DFT results

the silver copper antimonide AgCu2Sb (F-43m) (pressure: 4 GPa) was studied in LDA, where its near-Fermi-level density of states (DOS, window half-width ≈ 0.2 eV) equals 0.326 states/eV per atom and its mean Fermi velocity ⟨vF⟩ equals 6.280 10⁵ m/s.

Within MACE-MPA-0+D3(BJ) (machine-learned potential), the indium gallium aluminum antimonide InGaAlSb3 (Cm) (initial space group Cm, form 2) is found to have a ΔE referenced to Cm (form 1) of -6.28 meV/atom.

ordered Ge0.5Si0.5O2 (I-4) (+2.25% equibiaxial strain in (001), other strain components zero) was studied in PBE, where its lowest optical phonon frequency at Γ (imaginary shown as negative) equals 132.1 cm-1, its average high-frequency dielectric constant equals 2.422, its zero-frequency electronic refractive index (directional average) equals 1.556 and its optical anisotropy Δn (ne − no) equals 0.003.

AgAsO3 (C2/c) (under +3.6% shear between [100] and [010]) was studied in PBE (remark: without LO-TO splitting), where its top zone-centre optical mode equals 853 cm-1.

Within r2SCAN, the yttrium gallium nitride Y3GaN4 (R-3m) is found to have a volume per atom of 13.3 Å³/atom.

GeO2 (P43212) was studied in PBE, where its calculated Eg^dir equals 3.114 eV. As measured, GeO2 (rutile, P42/mnm) has a band gap of 4.68 eV (10 K, optical absorption).

the zirconium indium aluminum nitride Zr4InAlN2 (P-6m2) ((0001)-plane biaxial strain: -1%) was studied in PBEsol, where its calculated band gap equals 0.00 eV.

the niobium phosphide NbP (I41md) was studied in PBEsol, where its elastic constant C44 equals 111.6 GPa, its Hill-averaged Poisson ratio equals 0.261, its polycrystalline longitudinal sound velocity equals 7.344 km/s, its aggregate shear-wave velocity VS equals 4.174 km/s and its Debye temperature from elastic constants equals 553.6 K. When it is measured, the C44 is 109 GPa (tetragonal non-centrosymmetric, single crystal, 77 K, ultrasound pulse-echo).

Ti4SiPd (P-6m2) was studied in PET-OMat-S (machine-learned potential), where its incompressibility equals 127 GPa.

the tantalum hafnium chromium antimonide Ta3Hf2CrSb2 (Pm) was studied in PBE, where its calculated band gap equals 0.00 eV.

Within PBE, the cobalt platinum nickel silicide Co2PtNiSi4 (Pm) ((001)-plane biaxial strain: -1.5%) is found to have a volume per atom of 12.7 Å³/atom.

the zirconium titanium tungsten silicide ZrTiWSi6 (P2) ((001)-plane biaxial strain: -1.5%) was studied in r2SCAN, where its volume per atom equals 14.2 Å³/atom.

SnPtS4 (C2/m) (+1% biaxial strain in the (100) plane) was studied in PBE+D3(BJ), where its cell length a equals 12.38 angstrom, its b equals 3.651 angstrom, its unit cell dimension c equals 6.319 angstrom, its ρ equals 5.952 g cm⁻³, its ⟨dNN⟩ equals 2.432 angstrom and its shortest bond length from S to its first coordination sphere equals 2.395 angstrom.

the ruthenium silicide Ru2Si (Pnma) ((100)-plane biaxial strain: +2%) was studied in PET-OMat-S (machine-learned potential), where its strain energy equals 12.97 meV/atom and its half-trace of the in-plane stress tensor (compression negative) equals 7.673 GPa.

tetragonal BaTiO3 (P4mm) (+1% biaxial strain in the (100) plane, other dimensions held) was studied in r2SCAN, where its ⟨dNN⟩ equals 2.087 angstrom, its shortest bond length from O to its first coordination sphere equals 1.811 angstrom and its longest center-to-vertex distance in the O coordination polyhedron equals 2.014 angstrom.

Within rev-vdW-DF2, CdCl2-type NiCl2 (R-3m) is found to have a maximum spin magnetic moment on a single atom of 1.423 Bohr magnetons. Experimentally, it has an ordered moment of 2.11 μB (CdCl2 type, for Ni).